First-principles data

| Crystal | Symmetry | System | Method | Remark | Result | lab value |
|---|---|---|---|---|---|---|
| Ga3Hf3NiRh2 | P-62m | (10-10) facet, 6.1 Å film | HSE06 | doubtful | density of states within about 0.2 eV of the Fermi energy 0.635 states/eV per atom | - |
| RuScTa2 | Immm | (010) facet, 4.5 Å film | HISS | - | density of states within about 0.2 eV of the Fermi energy 0.830 states/eV per atom | - |
| Mn3Pt | Pm-3m | - | WC | - | density of states within about 0.2 eV of the Fermi energy 1.155 states/eV per atom; avg. Fermi velocity vF 3.688 10⁵ m/s; spin polarisation in the vicinity of the Fermi level 16.72 %; largest local spin magnetic moment μ_spin 0.597 μ_B | ordered moment 3 μB (for Mn, give or take 0.3, at 77 K, by neutron diffraction, on a powder) |
| Cl4OOsTl | C2/m | - | rVV10 | - | density of states within about 0.2 eV of the Fermi energy 0.536 states/eV per atom; Hill-averaged shear modulus GH 22.53 GPa; Hill Young's modulus EH 56.41 GPa; Poisson's ratio (Voigt–Reuss–Hill average) 0.252 | - |
| Ir2Pt | - | film, in (010) orientation,, about 12 Å thick, with Rh for the outermost Ir | PBEsol | - | density of states within about 0.2 eV of the Fermi energy 1.183 states/eV per atom | - |
| Ir2La5 | C2/c | (001) facet, 10.9 Å film | r2SCAN | - | density of states within about 0.2 eV of the Fermi energy 1.082 states/eV per atom | - |
| Mo4Rh5Zn | P4/mmm | (110) facet, 3.9 Å film | HSEsol | - | density of states within about 0.2 eV of the Fermi energy 0.749 states/eV per atom | - |
| PdAg3 | Pmmn | - | r2SCAN+SOC | - | density of states within about 0.2 eV of the Fermi energy 0.243 states/eV per atom | - |